Simulation summary

Task: estimate the GGA-PBEsol result for SrZrO3 (Pnma) (+6.75% shear strain between [010] and [100]) (remark: without LO-TO splitting).
Answer: highest-frequency Γ mode without LO–TO splitting 779 cm-1

Task: estimate the r²SCAN result for wurtzite ZnSe ((11-20) biaxial strain, ε = +1%).
Answer: average lattice thermal conductivity at 300 K 15.67 W/(m K), phonon thermal conductivity perpendicular to the c-axis at 300 K 15.43 W/(m K), c-axis lattice thermal conductivity at 300 K 16.15 W/(m K) and orientation-averaged phonon thermal conductivity at 300 K for isotopically pure material 16.66 W/(m K)
Experiment gives unstrained ZnSe (F-43m) a thermal conductivity of 17.31 W/(m K) (295 K, photopyroelectric diffusivity and effusivity), a thermal conductivity of 0.19 W/(cm K) (300 K, lattice part) and a thermal conductivity of 0.19 W/(cm K) (298 K).

Q: What does r²SCAN give for β-Si3N4 (uniaxial strain ε = +2% along [0001])?
A: The volume per atom is 11 A^3/atom.
Experiment gives unstrained Si3N4 (P63/m) a volume of 10.39 Å³/atom (200 K, diffraction).

Task: estimate the HSE06 result for BaPb2O3 (Immm, #71).
Answer: calculated Eg (direct) 1.726 eV